GFN1-xTB (tight binding) predicts that Sn2Si3 (Imm2) ((100) biaxial strain, ε = -1%) has an energy relative to the unstrained cell of 1.974 meV/atom and a mean in-plane stress, positive in tension of -1.280 GPa.
PET-OMAD-S+D3(BJ) (machine-learned potential) predicts that wurtzite InSb (P63mc) ((11-20) biaxial strain, ε = +3.6%) has a volume of 34.7 Å³/atom. Experiment gives unstrained InSb (F-43m) a volume of 33.98 Å³/atom (diffraction).
SevenNet-l3i5 (machine-learned potential) predicts that Hf2CN (R-3m) (-0.75% strain applied along the [0001] axis) has an energy relative to the unstrained cell of 0.706 meV/atom and a uniaxial stress, positive in tension of -2.474 GPa.
GGA-PBE predicts that BaAg2S2 (P-3m1) ((10-10) biaxial strain, ε = +1.5%) has a calculated band gap of 0.89 eV.
GGA-PBEsol predicts that ZrNi4In (F-43m) has a formation energy of -0.43 eV/atom.
GGA-PBEsol predicts that 4H-Ge has a volume of 22.8 Å³/atom. Measurements on Ge (Fd-3m) find a volume of 22.64 Å³/atom (298 K, diffraction).
vdW-DF-cx gives ZrMoN2 (P-6m2) (+1% biaxial strain in the (0001) plane, other dimensions held) a lowest optical phonon at the zone centre (negative if imaginary) of 134.4 cm⁻¹.
GGA-PBEsol predicts that Ga2Al2PAs3 (P-4m2) ((001) biaxial strain, ε = +1%) has a volume of 22.3 Å³/atom.